At the r²SCAN level, cotunnite-type MgH₂ shows a theoretical density of 1.804 g/cm^3, an average distance from each atom to its closest neighbor of 1.978 Å, an a-axis lattice constant of 5.224 Å, a b-axis lattice constant of 3.108 Å, a c lattice constant of 5.968 Å and a shortest Mg–X distance (X any atom) of 1.968 Å. Experimentally, MgH2 (tetragonal, P42/mnm) has a density of 1.45 g/cm³ (298 K).

At the GGA-PBE level, Ga₂LaBO₆ (No. 155) shows an average electron effective mass of 0.38 m_e.

At the r²SCAN level, Ge11Si (P3m1) shows a volume of 22.6 Å^3/atom.

According to PBE+D3(BJ), tetradymite-type Sb₂SeTe₂ (+0.75% strain applied along the [11-20] axis) has an E_strained − E_unstrained of 0.288 meV/atom and a σ_uniaxial (tensile > 0) of 0.424 GPa.

At the PET-OMAD-S (machine-learned potential) level, ordered AlP₀.₈₇₅As₀.₁₂₅ (No. 8) shows a volume of 21.3 Å^3/atom.

According to PET-OMat-S (machine-learned potential), CrWHf₂N₂ (No. 99) has an isotropic shear modulus μ (Hill approximation) of 136.7 GPa, a Young's modulus (Voigt–Reuss–Hill average) of 348.1 GPa, an elastic stiffness coefficient c11 of 435.4 GPa, an elastic stiffness coefficient c12 of 183.1 GPa, an elastic stiffness coefficient c13 of 159.9 GPa and an elastic stiffness coefficient c33 of 427.5 GPa.

According to MACE-MPA-0+D3(BJ) (machine-learned potential), LiAsO₂ (No. 99) (remark: doubtful: it relaxed to a cell whose proportions differ from the given one's by over 8%; without LO-TO splitting) has a highest Γ-point phonon frequency of 592 cm^-1.

At the GGA-PBEsol level, ordered In₀.₅Al₀.₅N (No. 156) shows a theoretical density of 5.463 g/cm^3, an average distance from each atom to its closest neighbor of 1.953 Å, an a-axis lattice constant of 3.307 Å, a c lattice constant of 5.449 Å and a mean distance d_avg of the 4 nearest atoms from the Al site of 1.956 Å.

According to RPBE, Sc₃InO₆ (No. 8) has a m_h* (harmonic average over directions) of 3.073 m_e.

According to GFN1-xTB (tight binding), Bi₂Se₃ (No. 62) ((010) in-plane biaxial strain of -2.4%) has an E_strained − E_unstrained of 9.085 meV/atom and an average in-plane stress (σ_xx + σ_yy)/2 (tensile > 0) of -2.468 GPa.

According to r²SCAN, B3Al5N8 (Pm) has a static dielectric constant ε_0 of 12.9.

According to SevenNet-0 (machine-learned potential), GeSi₅ (No. 10) (pressure: 3 GPa) has a volume of 20.2 Å^3/atom.

According to HSE06@PBE, ordered AlSe₀.₆₂₅S₀.₃₇₅ (No. 6) has a calculated minimum direct band gap of 1.892 eV.

According to GGA-PBEsol, Cu₃Ir₃V₂ (No. 115) has a volume of 12.8 Å^3/atom.

According to PET-MAD-S 1.6 (machine-learned potential), zinc blende Sn₀.₅Ge₀.₅ has an isotropic shear modulus μ (Hill approximation) of 20.36 GPa, a Young's modulus (Voigt–Reuss–Hill average) of 53.69 GPa, an elastic stiffness coefficient c11 of 67.44 GPa, an elastic stiffness coefficient c12 of 40.26 GPa and an elastic stiffness coefficient c44 of 26.70 GPa.

According to MACE-MPA-0+D3(BJ) (machine-learned potential), SiS2-type BeCl₂ ((100) in-plane biaxial strain of -2%) has a volume of 22.1 Å^3/atom. Experiment gives unstrained BeCl2 (Ibam) a volume of 22.58 Å³/atom (diffraction).

At the PW91 level, NbMoN2 (P-6) shows a formation energy from the elements of -0.92 eV/atom.

According to RPBE, AlGaSc₂O₆ (No. 187) (pressure: 12 GPa) has a calculated minimum direct band gap of 4.114 eV.

According to PET-OMat-S (machine-learned potential), Zr4CAs4 (I4/mmm) (-1.2% biaxial strain in the (001) plane) has an E_strained − E_unstrained of 3.037 meV/atom and an average in-plane stress (σ_xx + σ_yy)/2 (tensile > 0) of -1.528 GPa.

At the BLYP level, Sc2BiAlO6 (R3) shows a calculated minimum direct band gap of 2.728 eV.

At the GGA-PBEsol level, ordered Si₃.₅Ge₁.₅C₂ (No. 44) ((001) in-plane biaxial strain of -2.4%) shows a volume of 13.4 Å^3/atom.

According to GGA-PBE, SnTiSr₂O₆ (No. 25) has a theoretical density of 5.543 g/cm^3, an average distance from each atom to its closest neighbor of 2.110 Å, an a-axis lattice constant of 4.026 Å, a b-axis lattice constant of 8.009 Å, a c lattice constant of 4.068 Å and a mean distance d_avg of the 12 nearest atoms from the Sr site of 2.854 Å.

According to PET-MAD-S 1.6 (machine-learned potential), Mn₂Hf (No. 194) ((11-20) in-plane biaxial strain of +1%) has a volume of 13.9 Å^3/atom. Experimentally, unstrained Mn2Hf (P63/mmc) has a volume of 14.79 Å³/atom (diffraction).

According to rSCAN, an ultrathin sheet of Nb₂Se₂STe (cell parameters taken from Mo₂Se₂STe) (remark: doubtful) has a WF of 5.00 eV.

At the GGA-PBEsol level, Pd₃Ti₃GeSi₂ (No. 189) shows a calculated energy band gap of 0.00 eV.

According to PBE+D3(BJ), CdNaP (No. 186) has a volume of 24.3 Å^3/atom.

According to GGA-PBE, BaCaV2O6 (P4/mmm) (spins ferromagnetic) has a formation energy from the elements of -2.69 eV/atom.

At the r²SCAN level, an ultrathin sheet of AuI shows a conduction band minimum below the vacuum level of 2.84 eV.

According to GGA-PBEsol, VTiO₄ (No. 109) ((001) in-plane biaxial strain of +0.75%) has a volume of 10.1 Å^3/atom.

At the GGA-PBE level, Pd₂CoTi₃Ge₃ (No. 38) shows a volume of 15.2 Å^3/atom.

According to GGA-PBEsol, Sn₂Hf₄SiGeO₁₆ (No. 115) (-1% strain applied along the [100] axis) (remark: doubtful: the cells may differ in a second way, such as a distortion that only some of them made, so their differences needn't come from the stated change) has an E_strained − E_unstrained of -0.039 meV/atom and a σ_uniaxial (tensile > 0) of -1.633 GPa.

At the HSE06@PBE level, As₂Sb₂SeTe₅ (No. 6) ((001) in-plane biaxial strain of -0.5%) (remark: doubtful: the k-points may have missed a band edge, or a crossing of bands) shows a calculated energy band gap of 0.40 eV.